First-principles data

Within DFT-PBE, Ni2GeSi [Pmc21] is found to have a DOS near EF (about ±0.2 eV) of 0.303 states/eV per atom. ordered W0.5Mo0.5O3 [P4/mmm] was studied in DFT-PBE (remark: doubtful), where its DOS near EF (about ±0.2 eV) equals 0.113 states/eV per atom. Within DFT-PBE, TaNb2N3 [Immm] (at 4 GPa) is found to have a DOS near EF (about ±0.2 eV) of 0.453 states/eV per atom. Within DFT-PBEsol, AlCN2 [P63/mmc] (remark: doubtful) is found to have a DOS near EF (about ±0.2 eV) of 0.314 states/eV per atom. Within RPBE, ordered Ta0.5Nb0.5Co3 [P4/mmm] is found to have a DOS near EF (about ±0.2 eV) of 0.968 states/eV per atom. Co2Rh [I4/mcm] was studied in WC, where its DOS near EF (about ±0.2 eV) equals 1.228 states/eV per atom, its spin polarisation of the electronic states near the Fermi level equals -35.42 % and its maximum spin magnetic moment on a single atom equals 1.776 μ_B. Within DFT-PBEsol, TiNb4CN4 [C2/m] (+2% uniaxial strain along [100]) is found to have a DOS near EF (about ±0.2 eV) of 0.422 states/eV per atom, a strain energy of 4.284 meV/atom and a uniaxial tensile stress (negative in compression) of 6.601 GPa. Within PW91, Ca3TiCAs2 [P-6m2] is found to have a DOS near EF (about ±0.2 eV) of 1.052 states/eV per atom. AlBNAs [R3m] (at 1 GPa) was studied in LAK, where its DOS near EF (about ±0.2 eV) equals 0.142 states/eV per atom. Within DFT-PBEsol, a sheet of NbW2S6 (+2.4% uniaxial strain along a shortest lattice vector, other dimensions held) is found to have a DOS near EF (about ±0.2 eV) of 0.304 states/eV per atom. Within rev-vdW-DF2, HfPtSi2 [Pmn21] (-2.4% biaxial strain in the (001) plane) is found to have a DOS near EF (about ±0.2 eV) of 0.306 states/eV per atom. Sn2AsBr [Amm2] (at 1 GPa) was studied in rVV10 (remark: doubtful), where its DOS near EF (about ±0.2 eV) equals 0.141 states/eV per atom. B82 Ni2In was studied in PW91 (remark: doubtful), where its DOS near EF (about ±0.2 eV) equals 0.618 states/eV per atom. face-centered cubic Mg was studied in DFT-PBEsol, where its DOS near EF (about ±0.2 eV) equals 0.481 states/eV per atom, its modulus of rigidity (Hill average) equals 15.95 GPa, its isotropic Young's modulus in the Voigt–Reuss–Hill (VRH) scheme equals 41.86 GPa, its Poisson's ratio νH in the Hill approximation equals 0.312, its isotropic aggregate VP equals 5.723 km/s and its transverse acoustic velocity vT in polycrystalline form equals 2.992 km/s. When Mg (P63/mmc) is measured, the shear modulus is 17.3 GPa (single crystal, Hill average of measured single-crystal constants), the Young's modulus is 45 GPa (soft), the Poisson's ratio is 0.291 and the longitudinal speed of sound is 5823 m/s (293 K). When Mg (phase not stated) is measured, the transverse speed of sound is 3.05 km/s (polycrystal, drawn and annealed). Fe2Co4PbSi [R-3m] (-1% biaxial strain in the (0001) plane) was studied in DFT-PBE, where its DOS near EF (about ±0.2 eV) equals 0.607 states/eV per atom, its spin polarisation of the electronic states near the Fermi level equals -21.49 %, its maximum spin magnetic moment on a single atom equals 2.709 μ_B, its strain energy equals 1.939 meV/atom and its mean in-plane stress (negative in compression) equals -2.418 GPa. Within DFT-PBEsol, Hg3P2 [Pn-3m] is found to have a DOS near EF (about ±0.2 eV) of 0.397 states/eV per atom. TaWC2 [P4/mmm] was studied in DFT-PBE, where its DOS near EF (about ±0.2 eV) equals 0.400 states/eV per atom and its avg. Fermi velocity vF equals 8.409 10⁵ m/s. MnFe2Ni3 [C2/m] (-3% uniaxial strain along [100]) was studied in DFT (LDA), where its DOS near EF (about ±0.2 eV) equals 1.243 states/eV per atom, its spin polarisation of the electronic states near the Fermi level equals -2.11 % and its maximum spin magnetic moment on a single atom equals 2.309 μ_B. Within DFT-PBE, ordered NiGe0.25Si0.75 [Pm] is found to have a DOS near EF (about ±0.2 eV) of 0.263 states/eV per atom. Within PBE+SOC, AlCd2 [I4/mmm] (on the lattice of AlAu2) is found to have a DOS near EF (about ±0.2 eV) of 0.376 states/eV per atom. Within DFT-PBE, ordered NiSi0.25Ge0.75 [Pm] is found to have a DOS near EF (about ±0.2 eV) of 0.298 states/eV per atom. Within LDA (VWN), RuNbN2 [R-3m] is found to have a DOS near EF (about ±0.2 eV) of 0.411 states/eV per atom and an avg. Fermi velocity vF of 5.728 10⁵ m/s. ordered W0.2Mo0.8As0.8P0.2 [Cm] (+2.4% biaxial strain in the (001) plane) was studied in DFT-PBE, where its DOS near EF (about ±0.2 eV) equals 0.462 states/eV per atom. Within DFT-PBEsol, AuTlSe2 [I-4m2] (+0.5% biaxial strain in the (001) plane) is found to have a DOS near EF (about ±0.2 eV) of 0.711 states/eV per atom, an avg. Fermi velocity vF of 4.295 10⁵ m/s, a strain energy of 0.001 meV/atom and a mean in-plane stress (negative in compression) of 0.090 GPa. Within DFT-PBE, SnNbMoSe6 [P3m1] (at 8 GPa) is found to have a DOS near EF (about ±0.2 eV) of 0.370 states/eV per atom. Within DFT-PBEsol, TiOsP [P-62m] is found to have a DOS near EF (about ±0.2 eV) of 0.719 states/eV per atom. Within DFT-PBEsol, ordered Zr0.5Ti0.5N [P4/mmm] is found to have a DOS near EF (about ±0.2 eV) of 0.412 states/eV per atom, an avg. Fermi velocity vF of 7.319 10⁵ m/s and a ΔE relative to P-6m2 of -49.05 meV/atom. Within DFT-PBE, AlWMo [Imm2] is found to have a DOS near EF (about ±0.2 eV) of 0.643 states/eV per atom and an avg. Fermi velocity vF of 4.842 10⁵ m/s. Within DFT-PBEsol, NbW7 [Im-3m] (on the lattice of NbAg7) is found to have a DOS near EF (about ±0.2 eV) of 0.473 states/eV per atom. ZnGeN2 [P-6m2] was studied in PBE+D3(BJ) (remark: doubtful), where its DOS near EF (about ±0.2 eV) equals 0.340 states/eV per atom. FeCoNi [Imm2] was studied in DFT-PBEsol, where its DOS near EF (about ±0.2 eV) equals 1.140 states/eV per atom, its avg. Fermi velocity vF equals 2.472 10⁵ m/s, its spin polarisation of the electronic states near the Fermi level equals -67.42 % and its maximum spin magnetic moment on a single atom equals 2.495 μ_B. Within DFT-PBE, NbSb2 [C2/m] (-2.4% biaxial strain in the (010) plane) is found to have a DOS near EF (about ±0.2 eV) of 0.174 states/eV per atom, a strain energy of 18.53 meV/atom and a mean in-plane stress (negative in compression) of -5.420 GPa.